[r²SCAN, from the Fermi surface] SrN (space group C2/m): average plasma frequency ωp = 1.30 eV
[r2SCAN meta-GGA] ZrIrSi (space group Pnma): TDDFT absorption depth at 30.4 nm = 9.7 nm, TDDFT absorption depth at 58.4 nm = 11.4 nm, 30.4 nm reflectivity calculated with time-dependent DFT = 2.95 %, 58.4 nm reflectivity calculated with time-dependent DFT = 17.2 %
[HSE06 hybrid DFT] hexagonal BaTiS3 (space group P6_3/mmc): calculated energy gap = 0.06 eV; vs measured: band gap = 0.35 eV (lowest absorption edge in polarised infrared transmission)
[HSE06 hybrid DFT] KCuAl2SeS3 (space group Ama2): calculated energy gap = 2.98 eV
[r2SCAN meta-GGA] KPbF3 (space group R3c): atomic volume = 19.2 A^3/atom
[r2SCAN meta-GGA] Li2BeCl4 (space group Pmn2_1): crystal density = 1.81 g/cc, energy relative to competing phases = 7 meV atom⁻¹
[DFT (PBEsol)] RhIrO4 (space group P2_1/c): crystal density = 9.57 g/cc, Fermi-level density of states = 0.53 per eV per atom
[r²SCAN+D4] TiO(C2O4) (space group Imm2) (remark: without LO-TO splitting): highest phonon wavenumber at q = 0 (without LO–TO splitting) = 1664 cm⁻¹
[HSE06+D3] Ga2SbSeBr (space group Cmc2_1): calculated energy gap = 1.22 eV
[r2SCAN meta-GGA] La3HoO4Te2 (space group P4mm) (remark: 4f moments left out): magnetization M = 0.00 μB/atom
[r²SCAN+rVV10] Bi2O2Se (space group I4/mmm): magnetization M = 0.00 μB/atom
[r2SCAN meta-GGA] ThCoP (space group I4_1md): magnetization M = 0.00 μB/atom